Computed values

CrBaLi2O4 in I-42m, No. 121, spins parallel by PBEsol+U => calculated bandgap energy 1.7 eV
Zr3Ni4Ge2Si2 in Immm, +1% biaxial strain in the (010) plane by DFT (r2SCAN) => longest Si bond length in the first coordination shell 2.368 Å, lattice strain perpendicular to the (010) planes -0.701 %
BePb5S3Se3 in P3m1, No. 156 by DFT (r2SCAN) => average volume per atom 32 Å³/atom
C8O4Se2 in Pnnm, No. 58, at 2 GPa by r2SCAN+D3(BJ) => calculated bandgap energy 1.3 eV
WFe2AuN in P4/mmm, on the lattice of CrFe2AuN by DFT (PBEsol) => mean density of states in a window of roughly ±0.2 eV centred on EF 1.110 states/eV per atom, degree of spin polarisation around EF 0.45 %, largest atomic spin magnetic moment 1.546 μ_B, magnetocrystalline anisotropy energy E_MCA (positive favors an easy axis) 0.203 meV per atom, Ku 2.885 MJ/m³, orbital part of the moment on the most strongly magnetic element 0.019 μ_B
Sn2GePb in P-6m2, No. 187 by hybrid DFT (HSE06) => mean density of states in a window of roughly ±0.2 eV centred on EF 0.078 states/eV per atom
ZnCdSe2 in R3m by DFT (PBEsol) => elastic stiffness coefficient c33 102.9 GPa, elastic stiffness coefficient c44 16.14 GPa, νH 0.346, longitudinal wave speed cL in a polycrystal 3.880 km/s, vt (polycrystal) 1.882 km/s, elastic-constant Debye temperature TD 214.7 K
CaGe4O4 in I4_1/amd, No. 141 by WC (remark: doubtful: it includes the strain energy of another functional's geometry) => E_form -0.7 eV/atom
Ta4Sn4TeSe3 in I4mm, No. 107, -1% biaxial strain in the (001) plane by rev-vdW-DF2 => mean density of states in a window of roughly ±0.4 eV centred on EF 0.445 states/eV per atom
demicheleite-(Br) (BiSBr) by GLLB-SC => CBM effective mass 0.49 m_0
double perovskite MoFeBa2O6 in Fm-3m, No. 225, -0.8% biaxial strain in the (110) plane by MACE-MPA-0 (machine-learned potential) => average volume per atom 14 Å³/atom [experimental value: unstrained MoFeBa2O6 (Fm-3m): volume 13.13 Å³/atom (diffraction)]
ULi2S3 in C2/m, No. 12 by PBEsol+U+SOC => magnetic moment per atom 0.2 μB/atom